{"formula": "Fe2CoNi", "sg": "#123", "xc": "EAM (force field)", "C44 [GPa]": 116.0}
{"formula": "InAlPAs", "sg": "#156", "xc": "r2SCAN+D3(BJ)", "C44 [GPa]": 30.62, "Poisson's ratio (Voigt–Reuss–Hill average)": 0.282, "longitudinal sound speed in the polycrystalline material [km/s]": 5.361, "transverse acoustic velocity v_T in polycrystalline form [km/s]": 2.955, "Debye temperature from elastic constants [K]": 340.3}
{"formula": "yttrium monoaluminate", "sg": "#167", "xc": "DFT-r2SCAN", "remark": "doubtful: the cell is unstable against strain in DFT", "C44 [GPa]": 125.2, "Poisson's ratio (Voigt–Reuss–Hill average)": 0.266, "longitudinal sound speed in the polycrystalline material [km/s]": 8.249, "transverse acoustic velocity v_T in polycrystalline form [km/s]": 4.657, "Debye temperature from elastic constants [K]": 713.6, "experimental value": "YAlO3 (Pnma): longitudinal speed of sound 8.13 km/s (at room temperature, from the elastic moduli and density); YAlO3 (perovskite structure, Pnma): transverse speed of sound 4.57 km/s (polycrystal)"}
{"formula": "Ti3CN2", "sg": "#164", "xc": "PET-OMAD-S (machine-learned potential)", "C44 [GPa]": 199.0, "Poisson's ratio (Voigt–Reuss–Hill average)": 0.228, "longitudinal sound speed in the polycrystalline material [km/s]": 9.633, "transverse acoustic velocity v_T in polycrystalline form [km/s]": 5.719, "Debye temperature from elastic constants [K]": 891.2}
{"formula": "MgCd3Zn2O6", "sg": "P3m1", "xc": "SevenNet-0 (machine-learned potential)", "C44 [GPa]": 18.58, "Poisson's ratio (Voigt–Reuss–Hill average)": 0.391}
{"formula": "SiSe2", "sg": "I-42d", "xc": "SevenNet-l3i5+D3(BJ) (machine-learned potential)", "C44 [GPa]": 29.30, "Poisson's ratio (Voigt–Reuss–Hill average)": 0.224, "longitudinal sound speed in the polycrystalline material [km/s]": 3.449, "transverse acoustic velocity v_T in polycrystalline form [km/s]": 2.056, "Debye temperature from elastic constants [K]": 231.7}
{"formula": "HfZrSiGeO8", "sg": "#82", "xc": "MACE-MPA-0 (machine-learned potential)", "C44 [GPa]": 72.28, "maximum zone-centre phonon frequency ω_max of the modelled cell [cm⁻¹]": 791.7, "formation energy referenced to the I-4 phases of HfZrGe2O8 and HfZrSi2O8 [meV/atom]": 3.327, "Poisson's ratio (Voigt–Reuss–Hill average)": 0.317, "longitudinal sound speed in the polycrystalline material [km/s]": 7.144, "transverse acoustic velocity v_T in polycrystalline form [km/s]": 3.701}
{"formula": "SnGeSi14", "sg": "R3", "xc": "GFN1-xTB (tight binding)", "C44 [GPa]": 45.34, "maximum zone-centre phonon frequency ω_max of the modelled cell [cm⁻¹]": 444.2, "formation energy referenced to the R3 phases of GeSi7 and SnSi7 [meV/atom]": -4.424}
{"formula": "Cs4PBr", "sg": "#166", "xc": "DFT-PBE", "C44 [GPa]": 3.86}
{"formula": "Cu12AlZnBi2", "sg": "#187", "xc": "SevenNet-l3i5 (machine-learned potential)", "C44 [GPa]": 30.60, "maximum zone-centre phonon frequency ω_max of the modelled cell [cm⁻¹]": 278.7, "formation energy referenced to the P-6m2 phases of Cu6AlBi and Cu6ZnBi [meV/atom]": 0.188}
{"formula": "Al2NP", "sg": "#156", "xc": "PET-OMat-S (machine-learned potential)", "C44 [GPa]": 53.94, "Poisson's ratio (Voigt–Reuss–Hill average)": 0.279, "theoretical Vickers hardness (H_v, empirical model) [GPa]": 8.879, "longitudinal sound speed in the polycrystalline material [km/s]": 8.441, "transverse acoustic velocity v_T in polycrystalline form [km/s]": 4.673, "Debye temperature from elastic constants [K]": 625.0}
{"formula": "WMoAl10", "sg": "P312", "xc": "EAM (force field)", "C44 [GPa]": 14.50, "Poisson's ratio (Voigt–Reuss–Hill average)": 0.364}
{"formula": "Mg2SnSiN4", "sg": "#82", "xc": "PET-MAD-S 1.6 (machine-learned potential)", "C44 [GPa]": 135.6}
{"formula": "Hf5Nb3C8", "sg": "#123", "xc": "PET-OMat-S (machine-learned potential)", "C44 [GPa]": 142.6}
{"formula": "ZrCo6Si6", "sg": "#191", "xc": "PET-OMat-S (machine-learned potential)", "C44 [GPa]": 108.5, "maximum zone-centre phonon frequency ω_max of the modelled cell [cm⁻¹]": 511.3, "Poisson's ratio (Voigt–Reuss–Hill average)": 0.245, "longitudinal sound speed in the polycrystalline material [km/s]": 7.526, "transverse acoustic velocity v_T in polycrystalline form [km/s]": 4.373, "Debye temperature from elastic constants [K]": 629.9}
{"formula": "W2MoN3", "sg": "#187", "xc": "SevenNet-l3i5 (machine-learned potential)", "C44 [GPa]": 69.75, "Poisson's ratio (Voigt–Reuss–Hill average)": 0.380, "longitudinal sound speed in the polycrystalline material [km/s]": 6.146, "transverse acoustic velocity v_T in polycrystalline form [km/s]": 2.708, "Debye temperature from elastic constants [K]": 417.0}